Simulation summary

As measured, NiSn (P63/mmc) has a volume of 18.18 Å³/atom (diffraction).
Task: estimate the SCAN result for NiSn (P63/mmc).
Answer: volume 16.8 Å³/atom

Task: estimate the PET-OMAD-S (machine-learned potential) result for In3GaAlP5 (Imm2).
Answer: volume 23.2 Å³/atom

Task: estimate the HSE06 result for CrB-type yttrium monosilicide (-4.5% uniaxial strain along [010]).
Answer: volume 20.9 Å³/atom

Task: estimate the optB88-vdW+U result for KSrTi2O6 (P4/mmm).
Answer: volume 12.4 Å³/atom

Q: What does PET-OMat-S (machine-learned potential) give for niobium hemicarbide (P42/mnm)?
A: The volume is 14.5 Å³/atom.

Task: estimate the PBEsol result for TaNiCu2 (P4mm).
Answer: volume 12.6 Å³/atom

Q: What does r²SCAN+D3(BJ) give for 4H-SnS2 (P63mc)?
A: The volume is 23.0 Å³/atom.

Task: estimate the LDA result for BeScAlSe4 (I-4).
Answer: volume 23.3 Å³/atom

Q: What does HSEsol give for MgRuGa (Cmcm)?
A: The volume is 15.3 Å³/atom.

Task: estimate the TM result for Sc2AlN3 (I4/mmm) (+2% biaxial strain in the (001) plane).
Answer: volume 10.8 Å³/atom

Task: estimate the PBEsol result for CsKPdCl4 (Pmmm) (+1.5% biaxial strain in the (001) plane).
Answer: volume 33.0 Å³/atom

Q: What does HSE06 give for YSc3As3S (Amm2)?
A: The volume is 20.7 Å³/atom.

Task: estimate the HSE06 result for Cu4Hg2SiGeS8 (Pm) (-0.5% uniaxial strain along [100]).
Answer: volume 19.8 Å³/atom

Q: What does r2SCAN give for VGaFe2 (P4/mmm)?
A: The volume is 11.4 Å³/atom.

Task: estimate the optB88-vdW result for BiYF6 (Fm-3m).
Answer: volume 22.5 Å³/atom

Task: estimate the PBEsol result for In4Ga3P3As4 (R3m).
Answer: volume 24.6 Å³/atom

Task: estimate the PET-OMat-S (machine-learned potential) result for CrCo2Al (I4/mmm).
Answer: volume 11.6 Å³/atom

Q: What does r2SCAN give for Na3Tl2InO6 (C2/m)?
A: The volume is 13.1 Å³/atom.

Q: What does MACE-MPA-0 (machine-learned potential) give for MgZnO2 (I41/amd)?
A: The volume is 9.9 Å³/atom.

Task: estimate the SCAN result for SrCuBi (P63/mmc).
Answer: volume 27.3 Å³/atom

Q: What does HSE06 give for AgBiF4 (I41/amd)?
A: The volume is 15.5 Å³/atom.

Q: What does PET-OMat-S (machine-learned potential) give for BaMg2Zn2 (Cmmm)?
A: The volume is 26.5 Å³/atom.

Q: What does PBEsol give for Rh3Ni2 (C2/m)?
A: The volume is 12.3 Å³/atom.

Task: estimate the AM05 result for CdCu (P4/mmm).
Answer: volume 15.4 Å³/atom

Task: estimate the PBEsol result for Mg4Rh3Ir (R-3m).
Answer: volume 14.7 Å³/atom

Q: What does SCAN give for Pb5HgTe6 (C2/m)?
A: The volume is 33.2 Å³/atom.

Q: What does vdW-DF-cx give for TiCu2Si (P4/mmm)?
A: The volume is 12.9 Å³/atom.

Q: What does r2SCAN give for LiLa2AuO2Se2 (P-4m2) (+0.8% biaxial strain in the (001) plane)?
A: The volume is 19.5 Å³/atom.

Task: estimate the r2SCAN result for ordered Sn1.5Si1.5Pb (P3m1) (+0.5% biaxial strain in the (10-10) plane).
Answer: volume 30.8 Å³/atom

Q: What does SOGGA give for CdPb3S3Se (R3m)?
A: The volume is 31.4 Å³/atom.

In the lab, Sr2CdAs2 (Cmc21) shows a volume of 28.52 Å³/atom (150 K, diffraction).
Q: What does HISS give for Sr2CdAs2 (Cmc21)?
A: The volume is 28.9 Å³/atom.

Q: What does r2SCAN give for Sc3InO (Pm-3m)?
A: The volume is 17.5 Å³/atom.